Computed values

According to HSE06@PBE, tetragonal NaGaTe2(101) in I4/mcm (13.0 Å thick) has a computed smallest direct gap of 1.528 eV.
As measured, GaP (P63mc) has a band gap of 2.19 eV (nanostructure, film, 10 K, photoluminescence excitation). At the WC level, the 2H-GaP (10-10) surface (10.1 Å film) shows a computed smallest direct gap of 1.442 eV.
According to PBE+D3(BJ), SeTeW in P-3m1 has a computed smallest direct gap of 1.370 eV.
According to HSE06@PBE, a (110)-oriented slab of InP (about 13 Å thick, with Sb for the outermost P) has a computed smallest direct gap of 0.902 eV.
According to hybrid DFT (HSE06), NbN in I41md has a computed smallest direct gap of 1.208 eV.
At the hybrid DFT (HSE06) level, Al<sub>5</sub>As<sub>3</sub>P<sub>2</sub> in I-4m2 shows a computed smallest direct gap of 2.242 eV.
At the rVV10 level, a two-dimensional (2D) nanosheet of Sb<sub>2</sub>SnTe<sub>4</sub> in R-3m (2 layers) shows a computed smallest direct gap of 0.358 eV.
Measurements on bulk GeO2 (rutile, P42/mnm) find a band gap of 4.68 eV. According to DFT-PBE, the cristobalite-type GeO<sub>2</sub> (001) surface in P4<sub>1</sub>2<sub>1</sub>2 (10.8 Å film) has a computed smallest direct gap of 2.228 eV.
At the DFT-PBEsol level, SeTe<sub>5</sub> in C2 (remark: doubtful: the gap is so narrow that the bands may be crossed or inverted) shows a computed smallest direct gap of 0.068 eV.
At the DFT-PBE level, the (11-20) surface of CuPt-ordered AlGaAs2 in R3m (6.0 Å film) shows a computed smallest direct gap of 0.440 eV.
Experimentally, O2Si (P42/mnm) has an optical gap of 8.75 eV (single crystal, 290 K, optical absorption threshold). According to PBE0@PBE, orthorhombic tridymite (O<sub>2</sub>Si) in C222<sub>1</sub> has a computed smallest direct gap of 8.155 eV.
According to HSE06@PBE, the MgSSeZn (11-20) surface in P3m1 (10.0 Å film) has a computed smallest direct gap of 3.492 eV.
According to DFT-PBEsol, the (100) surface of BaHCl in P4/nmm (8.7 Å film) has a computed smallest direct gap of 3.524 eV.
According to DFT-PBEsol, the C<sub>2</sub>SiZr (11-20) surface in R3m (8.2 Å film) has a computed smallest direct gap of 0.815 eV.
Measurements on bulk GeMgO3 (Pbca) find an optical gap of 5.68 eV (polycrystal, 295 K, diffuse reflectance). According to HSE06@PBE, the clinopyroxene GeMgO<sub>3</sub> (001) surface in C2/c (10.3 Å film) has a computed smallest direct gap of 3.800 eV.
According to HSE06@PBE, the (0001) surface of alpha-quartz BeF2 in P3121 (5.3 Å film) has a computed smallest direct gap of 9.579 eV.